First-principles data

Within PBE, the (001) surface of reidite (ZrSiO4) (I41/a) (10.6 Å film) is found to have an electron affinity of 3.4 eV.
Within LDA, the (110) face of MgSnS₂ (P4/mmm) (5.6 Å thick) is found to have an electron affinity of 3.5 eV.
The (112̄0) face of InAlAsBi (R3m) (11.2 Å thick) was studied in PBE, where its electron affinity equals 4.2 eV.
Within PBE+D4, the (110) face of rock salt NaCl (4.0 Å thick) is found to have an electron affinity of 2.1 eV. In experiments on NaCl (Fm-3m), the electron affinity is 0.5 eV (single crystal, from Ag vacuum threshold minus Ag contact barrier, internal photoemission threshold).
The (100) face of NaBiS₂ (Fdd2) (9.9 Å thick) was studied in PBE+D3(BJ) (remark: doubtful), where its electron affinity equals 3.9 eV.
Within PBE, a two-dimensional (2D) nanosheet of ordered Sn₀.₅Ge₀.₅S is found to have an electron affinity of 3.9 eV.
Within r2SCAN, the (11-20) surface of AuAlTe2 (P3m1) (6.6 Å film) is found to have an electron affinity of 4.7 eV.
The (110) face of rutile TiO₂ (6.5 Å thick) was studied in PBEsol, where its electron affinity equals 5.1 eV. In the lab, TiO2 (rutile, P42/mnm) shows an electron affinity of 3.9 eV (approximate).
Within PBE, the (110) face of Ca₃BN₃ (P4/mmm) (10.1 Å thick) is found to have an electron affinity of 2.0 eV.
Within LDA, the (001) face of HfNbO₄ (P2₁/c) (10.6 Å thick) is found to have an electron affinity of 4.1 eV.
Within HSE06@PBE, the (001) face of ZrGeO₄ (I4₁/a) (13.2 Å thick) is found to have an electron affinity of 2.9 eV.
A two-dimensional (2D) nanosheet of ordered Sb₂Se₁.₅Te₁.₅ (C2/m) (thickness 1 layer) was studied in SCAN, where its electron affinity equals 4.5 eV.
Within PBEsol, the (112̄0) face of ordered In₀.₅Ga₀.₅Bi (P3m1) (9.2 Å thick) is found to have an electron affinity of 3.9 eV.
A two-dimensional (2D) nanosheet of alpha-SnS (Pnma) (2 ML) was studied in r2SCAN+rVV10, where its electron affinity equals 3.3 eV. In experiments on SnS (Pnma), the electron affinity is 3.65 eV (single crystal, 300 K, XPS and IPES).
Within PBE, a sheet of SnPtS4 is found to have an electron affinity of 4.8 eV.
Within rVV10, a two-dimensional (2D) nanosheet of GeSb₂Se₂Te₂ (remark: doubtful) is found to have an electron affinity of 5.6 eV.
The (11-20) surface of SnGe2 (P3m1) (6.3 Å film, hydrogen-capped) was studied in PBEsol, where its electron affinity equals 3.7 eV.
The (112̄0) face of ordered Cd₀.₅Zn₀.₅S₀.₅Se₀.₅ (P3m1) (4.0 Å thick) was studied in LDA, where its electron affinity equals 3.4 eV.
The (100) face of LaSi₂NbO₈ (I4̄m2) (3.4 Å thick) was studied in optB88-vdW, where its electron affinity equals 5.6 eV.
The (101) face of Bi₂O₂Se (I4/mmm) (11.2 Å thick) was studied in LAK, where its electron affinity equals 2.8 eV.
Within PBEsol, a sheet of FeCl3 (P312) (1 layer) is found to have an electron affinity of 6.8 eV.
A two-dimensional (2D) nanosheet of ordered BiOCl₀.₇₅Br₀.₂₅ (Amm2) (thickness 1 layer) was studied in optB88-vdW, where its electron affinity equals 5.4 eV.
Within LAK, a neutral Te vacancy in a sheet of GeTe (36-atom cell) is found to have an electron affinity of 3.8 eV.
The (100) face of ordered Cd₀.₅Hg₀.₅S (Pmn2₁) (12.7 Å thick) was studied in revTPSS, where its electron affinity equals 4.5 eV.
Within r2SCAN+D3(BJ), a two-dimensional (2D) nanosheet of rhombohedral Bi₂Se₃ (R3̄m) (2 ML) is found to have an electron affinity of 5.0 eV.
Within PBE+D3, the (112̄0) face of ordered In₀.₇₅Ga₀.₂₅P (R3m) (8.2 Å thick) is found to have an electron affinity of 3.8 eV.
A (0001) film of Lu2O3 (about 12 Å thick, with S for the outermost O) was studied in LAK, where its electron affinity equals 4.8 eV.
Within PBEsol, the (11-20) surface of CdZnS2 (P3m1) (8.0 Å film) is found to have an electron affinity of 4.1 eV.
Within LDA, the (112̄0) face of ordered Ge₀.₇₅Si₀.₂₅ (R3m) (12.0 Å slab, dangling bonds saturated with H) is found to have an electron affinity of 3.7 eV.
Within PBEsol+D3(BJ), the (001) face of InSe (Pnnm) (10.3 Å thick) is found to have an electron affinity of 4.8 eV. In experiments on InSe (layered, R3m), the electron affinity is 4.45 eV (few layers).
Within PBE, the (100) surface of orthorhombic ZnGeN2 (Pna21) (8.3 Å film) is found to have an electron affinity of 4.5 eV.
The (11-20) surface of HgZnSeTe (R3m) (4.3 Å film) was studied in revPBE, where its electron affinity equals 3.3 eV.